First-principles data

RbHg₂BO₃F₂ (R32, no. 155) by GGA-PBE (remark: doubtful) -> orientationally averaged effective hole mass (harmonic average) 2.243 m0
rock-salt HgTe (Fm-3m), started as R-3m by GGA-PBEsol -> near-Fermi-level density of states (DOS, window half-width ≈ 0.2 eV) 0.559 states/eV per atom, mean magnitude of the group velocity on the Fermi surface 8.730 10⁵ m/s, Voigt–Reuss–Hill shear modulus 19.58 GPa, VRH-averaged elastic modulus E 52.94 GPa, Poisson's ratio from the Hill-averaged bulk and shear moduli 0.352, longitudinal wave speed cL in a polycrystal 2.920 km s⁻¹; vs lab value: HgTe (F-43m): shear modulus = 14.7 GPa, Young's modulus = 39.4 GPa (290 K, Hill average from single-crystal stiffnesses), Poisson's ratio = 0.35 (290 K, Hill average from single-crystal stiffnesses), longitudinal speed of sound = 2.76 km/s (298 K)
yttrium scandium indium nitride YSc₂In₂N₅ (Cmcm, no. 63) by GGA-PBE -> calculated bandgap 0.82 eV
Y2InN3 (P-3m1) by PET-OMat-S (machine-learned potential) -> lowest optical phonon frequency at Γ (imaginary shown as negative) 62.25 cm^-1
ordered Hf₀.₂₅Zr₀.₇₅S₂ (P-4m2, no. 115) by r2SCAN+D3(BJ) -> orientationally averaged effective hole mass (harmonic average) 0.419 m0
intermetallic TiRuIrAl (P4mm, no. 99), +1.5% uniaxial strain along [001] by r²SCAN -> atomic volume 14.1 Å³/atom
ordered Zr₀.₅Ti₀.₅N (Cmmm, no. 65), -0.5% biaxial strain in the (010) plane by GGA-PBEsol -> atomic volume 10.5 Å³/atom
chalcopyrite NaPN₂ by GGA-PBEsol -> atomic volume 10.8 Å³/atom; vs lab value: volume = 10.78 Å³/atom (diffraction)